Within PET-OMat-S (machine-learned potential), Ni2Ta (#227) is found to have a mean atomic volume of 13 A^3/atom. As measured, Ni2Ta (I4/mmm) has a volume of 13.11 Å³/atom (diffraction).